Calculated properties

Cs2PdI2Br4 (space group Imm2)
functional: HSE06
calculated energy band gap: 0.7 eV

tetragonal Li4UO5 (space group I4/m, #87)
functional: HSE06
calculated energy band gap: 4.0 eV

rhombohedral LaSI (space group R-3m, #166)
functional: HSE06+D3
calculated energy band gap: 3.4 eV

tetragonal KNi2Sb2 (space group I4/mmm, #139)
functional: r2SCAN
calculated energy band gap: 0.0 eV

rhombohedral NaZnF3 (space group R3c, #161)
functional: HSE06
calculated energy band gap: 6.4 eV

rhombohedral In3AlSe4 (space group R3m, #160)
functional: HSE06
calculated energy band gap: 1.4 eV

Sr4NiAu (space group Pmc21)
functional: PBEsol
calculated energy band gap: 0.0 eV

RbMg4PbBi2 (space group P4/mmm)
functional: r2SCAN+rVV10
calculated energy band gap: 0.0 eV

hexagonal Mn2SeS (space group P63/mmc, #194)
functional: HSE06
calculated energy band gap: 2.1 eV

monoclinic Ca2P2O7 (space group C2/m, #12)
functional: r2SCAN
calculated energy band gap: 6.0 eV
expt.: Ca2P2O7 (phase not stated): optical gap 8.3 eV

monoclinic InNbOF4 (space group C2, #5)
functional: r2SCAN+rVV10
calculated energy band gap: 2.9 eV

rhombohedral YIn(BO3)2 (space group R-3, #148)
functional: HSE06
calculated energy band gap: 5.9 eV

LiTlO2 (space group R-3m)
functional: HSE06
calculated energy band gap: 2.0 eV

orthorhombic LiGe (space group Cmcm, #63)
functional: r2SCAN
calculated energy band gap: 0.0 eV

trigonal In3SbTe2 (space group P-3m1, #164)
functional: r2SCAN
calculated energy band gap: 0.0 eV

monoclinic Mg7H12F2 (space group Cm, #8)
functional: HSE06
calculated energy band gap: 5.8 eV

monoclinic LiBe3AlS5 (space group P21, #4)
functional: GW (G₀W₀@r2SCAN)
calculated energy band gap: 5.7 eV

monoclinic Cu2GeS3
functional: r2SCAN
calculated energy band gap: 0.4 eV
expt.: band gap 1.65 eV (powder, 295 K, quantum-efficiency edge)

orthorhombic VB4 (space group Immm, #71)
functional: r2SCAN
calculated energy band gap: 0.0 eV

MnCrS2 (space group Pmmn)
functional: r2SCAN
calculated energy band gap: 0.0 eV

cubic K3TaSe4 (space group I-43m, #217)
functional: HSE06
calculated energy band gap: 2.8 eV

orthorhombic WAsSe (space group Amm2, #38)
functional: r2SCAN
calculated energy band gap: 0.5 eV

monoclinic SiCH2Br2 (space group Cc, #9)
functional: HSE06
calculated energy band gap: 6.0 eV

orthorhombic Zn4TiSnO8 (space group Pmc21, #26)
functional: HSE06
calculated energy band gap: 3.4 eV

TlGeCl3 (space group R3c)
functional: r2SCAN+rVV10
calculated energy band gap: 3.6 eV

RbBrClF (space group P21/m)
functional: HSE06
calculated energy band gap: 4.0 eV

orthorhombic Te2Cl (space group Cmcm, #63)
functional: r2SCAN+D4
calculated energy band gap: 0.2 eV

orthorhombic Li2As (space group Pnma, #62)
functional: r2SCAN
calculated energy band gap: 0.0 eV

rhombohedral K2Pb2Ge2O7 (space group R-3m, #166)
functional: r2SCAN
calculated energy band gap: 3.9 eV

LaCd2SbO6 (space group R3)
functional: HSE06
calculated energy band gap: 3.5 eV

tetragonal BaPdAl (space group P4/nmm, #129)
functional: PBEsol
calculated energy band gap: 0.0 eV

rhombohedral Bi4Ti3O12 (space group R3, #146)
functional: evGW0
calculated energy band gap: 4.4 eV
expt.: Bi4Ti3O12 (phase not stated): band gap 2.9 eV